Calculated properties

Hg5Cu3 (P4/mmm) was studied in GGA-PBEsol, where its volume equals 17 Å³/atom. Within PET-MAD-S 1.6 (machine-learned potential), TaNb5C6 (R32) ((0001) in-plane biaxial strain of -1.5%) is found to have a volume of 13 Å³/atom. Within PET-OMat-S (machine-learned potential), Ti2MnPt2CoAl2 (P-4m2) is found to have a volume of 14 Å³/atom. Within rev-vdW-DF2, As2S5 (C2/m) is found to have a volume of 23 Å³/atom. PbGeAs2 (I-42d) was studied in GGA-PBEsol, where its volume equals 25 Å³/atom. Within GGA-PBEsol, SrB6 (Pm-3m) (-2.25% uniaxial strain parallel to [110]) is found to have a volume of 10 Å³/atom. Within EAM (force field), Ag6Cu (C2/m) is found to have a volume of 16 Å³/atom. Within PET-MAD-S 1.6+D3(BJ) (machine-learned potential), C8H9NOSe (P-1) (at a pressure of 1.5 GPa) is found to have a volume of 9 Å³/atom. Within rVV10, Cu2Te (P21/c) is found to have a volume of 19 Å³/atom. GaSeBr7 (Pc) (+1% uniaxial strain parallel to [100]) was studied in rev-vdW-DF2, where its volume equals 34 Å³/atom. In experiments on unstrained GaSeBr7 (Pc), the volume is 33.69 Å³/atom (208 K, diffraction). Pb4MnSe4Te (I-4) was studied in r²SCAN, where its volume equals 30 Å³/atom. L12 PtNi3 (Pm-3m) (no spin) was studied in OFR2, where its volume equals 12 Å³/atom. Nb8Au (I4/mmm) ((001) in-plane biaxial strain of -2%) was studied in GFN1-xTB (tight binding), where its volume equals 18 Å³/atom. ScHfNO2 (I212121) was studied in HSE06, where its volume equals 12 Å³/atom. Within r²SCAN, SrMg5Te6 (C2/m) is found to have a volume of 28 Å³/atom. Within GGA-PBEsol, In5CuSe6S2 (R3m) is found to have a volume of 24 Å³/atom. wurtzite GeC (P63mc) (-1.5% biaxial strain in the (0001) plane) was studied in GGA-PBEsol, where its volume equals 12 Å³/atom. Within GGA-PBEsol, Cd4SSe2Te (P-4m2) (-0.5% uniaxial strain parallel to [001]) is found to have a volume of 29 Å³/atom. Mn3Cr5 (Im-3m) was studied in GGA-PBEsol, where its volume equals 11 Å³/atom. Within GGA-PBEsol, Hf3TiC2S2 (P-3m1) is found to have a volume of 14 Å³/atom. C18H8N4O2 (C2/m) (at a pressure of 1 GPa) was studied in r²SCAN+D3(BJ), where its volume equals 9 Å³/atom. Experimentally, C18H8N4O2 (C2/m) at ambient pressure has a volume of 10.04 Å³/atom (296 K, diffraction). Within PET-OMAD-S (machine-learned potential), W5Ta (P4/mmm) (-2% biaxial strain in the (001) plane) is found to have a volume of 16 Å³/atom. Within r²SCAN, Hg2STe (Pmc21) is found to have a volume of 31 Å³/atom. C38H22 (P21/c) was studied in rVV10 (remark: doubtful: the cell isn't fully relaxed), where its volume equals 10 Å³/atom. When it is measured, the volume is 10.64 Å³/atom (173 K, diffraction).